## (11-20)-oriented WMo2C3 surface (space group P-6m2), 4.3-Å-thick slab
MACE-MPA-0 (machine-learned potential) results
E_surf: 3.37 J/m²

## WMoSe2Te2 (space group Pmn21), atomically thin sheet, 2-layer slab
r²SCAN+D3(BJ) results
remark: doubtful
work function Φ: 4.50 eV

## In2GaSb3 (space group P3m1)
PET-OMAD-S (machine-learned potential) results
heat of formation: -0.07 eV per atom

## (11-20)-oriented Pb3SSeTe surface (space group P3m1), 8.9-Å-thick slab
DFT (PBE) results
valence band maximum below the vacuum level: 4.77 eV

## CrSiTe3, atomically thin sheet
rSCAN results
maximum spin magnetic moment on a single atom: 3.319 μ_B

## ZnGeN2 (space group P3m1), Sb_Ge, 1 out of 9
r²SCAN+rVV10 results
total magnetic moment per cell: 0.926 μ_B
maximum spin magnetic moment on a single atom: 0.142 μ_B

## chalcopyrite CuInS2 (space group I-42d), Sn substituting for In, 1 in 8
DFT (LDA) results
calculated energy gap between occupied and unoccupied states: 0.000 eV

## YRh2 (space group Fd-3m), V_Rh^0, Rh-rich environment, 24 atoms per supercell
PET-OMat-S (machine-learned potential) results
formation energy E_f: 2.18 eV

## SnCN2H5Br3 (space group Amm2)
DFT (LDA) results
density: 3.429 g/cm³
mean nearest-neighbour distance: 1.607 angstrom
lattice constant a: 5.959 angstrom
lattice parameter b: 7.862 angstrom
unit-cell edge length c: 8.342 angstrom
Br–neighbour distance averaged over the 5 closest atoms: 2.835 angstrom

## (11-20)-oriented In2GaPAs2 surface (space group P3m1), 8.3-Å-thick slab
hybrid DFT (HSE06) results
calculated direct band gap: 1.821 eV

## Cr2MoS6 (space group C2/m), atomically thin sheet, 2-layer slab
rev-vdW-DF2 results
N(E) within ~0.2 eV of EF: 0.571 states/eV per atom
spin polarisation near the Fermi level: 41.35 %
maximum spin magnetic moment on a single atom: 1.370 μ_B

## tetragonal NaTaO3 (space group P4/mbm)
r²SCAN+rVV10 results
remark: doubtful: it includes the strain energy of another functional's geometry
heat of formation: -2.96 eV per atom
lab value: NaTaO3 (orthorhombic perovskite, Pnma): formation enthalpy -1378 kJ/mol (powder, 298 K, oxide melt solution calorimetry with thermochemical cycle)

## (0001)-oriented beta-Ge3N4 surface (space group P63/m), 7.7-Å-thick slab
PBE0@PBE results
calculated Eg: 2.70 eV

## Ti4In2CN (space group P-3m1), V_In^0, 32-atom supercell, elemental reference states
DFT (LDA) results
remark: doubtful: it includes the strain energy of another functional's geometry
formation energy E_f: 2.70 eV

## (010)-oriented Sr3As4 surface (space group Fdd2), 8.9-Å-thick slab
HSE06@PBE results
valence band maximum below the vacuum level: 3.62 eV

## WO2Br2 (space group Pmma), atomically thin sheet, 1L
DFT (PBE) results
calculated Eg: 0.71 eV